compound	space group	experimental value	functional	V/N [A^3/atom]
NbOBrF2	No. 8	-	r2SCAN+rVV10	19.3
Tb2Ir2CuAl	No. 12	-	r²SCAN	17.6
Cu2ZnTcO6	No. 2	-	r²SCAN	13.6
Mn2RhPt2	No. 139	-	r²SCAN	14.4
Rh	Fm-3m	volume 13.75 Å³/atom (diffraction)	GGA-PBE	14.0
CoWCl7	P42/mmc	-	r2SCAN+rVV10	26.5
RbOCN	No. 40	-	r2SCAN+rVV10	17.5
CaFeMo2O8	No. 71	-	r2SCAN+U	20.2
Fe3Co5C	R3m	-	r²SCAN	10.7
Be3P2	No. 142	-	r²SCAN	13.2
Cs2Ag3ZrF12	No. 166	-	r²SCAN	19.3
KRhF4	No. 63	-	r²SCAN	15.7
AgCuF5	No. 2	-	r²SCAN	13.2
VCl4	P2/m	-	r2SCAN+U+rVV10	23.2
AuMo2S4Cl	No. 25	-	r2SCAN+rVV10	20.4
NaSnS2	No. 166	-	r²SCAN	22.0